Computed values

With r2SCAN meta-GGA, we obtain for BeH2 (#122) a K_0 of 23 GPa. With r2SCAN meta-GGA, we obtain for BaHgSn (P63/mmc) a K_0 of 36 GPa. Calculations on Cd2GeS4 (#121) with r²SCAN+rVV10 yield a K_0 of 36 GPa. With r2SCAN meta-GGA, we obtain for TiMo3B4 (Amm2) a K_0 of 300 GPa. Calculations on Al3Pd2Pr (#191) with r2SCAN meta-GGA yield a K_0 of 117 GPa. With vdW-DF3-opt2, we obtain for Ca2Br3F (#62) a K_0 of 19 GPa. Calculations on TaNaKr2Cl6 (#225) with r²SCAN+rVV10 yield a K_0 of 16 GPa. Calculations on LaNbO4 (P21/c) with r2SCAN meta-GGA yield a K_0 of 129 GPa. In the lab, LaNbO4 (C2/c) shows a bulk modulus of 111 GPa (high-pressure study to 3.3 GPa). With DFT (PBEsol), we obtain for Al2DyLa5 (#38) a K_0 of 44 GPa. Calculations on SrBr2·H2O (Pnma) with r²SCAN+rVV10 yield a K_0 of 32 GPa. Calculations on Gd3B2N4 (#71) with r2SCAN meta-GGA yield a K_0 of 165 GPa. With r2SCAN meta-GGA, we obtain for InBi2NaO6 (#4) a K_0 of 107 GPa.